Simulation summary

Tl2CO3 [C2/m]
functional: HSE
theoretical minimum direct band gap: 4.01 eV
theoretical E_g^SOC: 3.48 eV

tetragonal AlCo6Ge [P4/mmm]
functional: GGA-PBEsol
magnetic moment per atom: 0.97 μB per atom

HgZn3Te4 [I-42m]
functional: r²SCAN+rVV10
elastic shear modulus: 22 GPa
modulus of elasticity: 57 GPa

monoclinic SnTb3Te2 [C2/c]
functional: r²SCAN+rVV10
particle elongation (Gibbs–Wulff construction): 1
flatness of the minimum-surface-energy crystal shape: 1
area fraction of the dominant facet family in the Wulff shape: 66 %
Wulff-averaged surface energy: 0.71 J/m2
formation energy of a 5 nm nanoparticle: -1.250 eV per atom
sphericity of the Wulff shape: 0.81

orthorhombic MnO3Se [Pnma]
functional: r²SCAN
maximum atomic magnetic moment μ_max: 4.21 μ_B
spontaneous magnetization: 0.00 T
E(lowest non-FM order) − E(FM): -26 meV per magnetic atom
expt.: ordered moment 4.64 μB (perovskite, for Mn, 2.6 K, neutron powder diffraction)

In2(N2H6)F8·2H2O [P-1]
functional: HSE
theoretical band gap: 7.19 eV

spinel In2MgS4 (310)
functional: r²SCAN+rVV10
surface energy per unit area: 0.72 J/m2

tetradymite-type Sb2Te2Se [R-3m]
functional: vdW-DF3-opt2
average volume per atom: 30.7 Å³ per atom
expt.: volume 30.32 Å³/atom (302 K, diffraction)